Simulation summary

perovskite GdScO3, uniaxial [010] strain of +1.6% / GGA-PBEsol / lattice constant a 5.702 Å / b-axis length 8.035 Å / cell length c 5.429 Å / ρ 6.681 g/cm³ / average nearest-neighbor distance ⟨dNN⟩ 2.123 Å / min. Gd–1NN distance 2.252 Å; vs lab value: GdScO3 (orthorhombic perovskite, Pnma): a = 5.481, c = 7.929 Å (Pbnm setting, on the paper's own axes); unstrained GdScO3 (perovskite, Pnma): density 6.638 g/cm³ (from unit-cell volume)
ordered Ta0.5Nb0.5Mo (P2/m, no. 10), +3.6% [100] uniaxial strain, lateral dimensions fixed / GGA-PBEsol / average nearest-neighbor distance ⟨dNN⟩ 2.752 Å / min. Ta–1NN distance 2.756 Å / maximum first-shell Ta–neighbour separation r_max 2.902 Å
ZnO (P42/mnm, no. 136), under 6 GPa pressure / SevenNet-l3i5 (machine-learned potential) / average volume per atom 12.4 A^3/atom; vs lab value: ZnO (P63mc) at ambient pressure: volume 11.90 Å³/atom (293 K, diffraction)
WO3 (P4/nmm) / GGA-PBE / computed bandgap energy 0.46 eV; vs lab value: WO3 (monoclinic, P21/c): band gap 2.8 eV
CSi2O6 (C222, no. 21) / rSCAN / CBM effective mass 0.54 m_0
ordered SnSe0.5Te0.5 (R-3m, no. 166) / PET-MAD-S 1.6 (machine-learned potential) / enthalpy of formation -0.34 eV/atom
Mg2SnGeO6 (R3), -2% biaxial strain in the (11-20) plane / rigid-ion Morse (force field) / strain energy Es 10.14 meV per atom / average in-plane normal stress (+ tensile, − compressive) -8.046 GPa
LiAsZr2O6 (P4/mmm, no. 123) / AM05 / CBM effective mass 0.42 m_0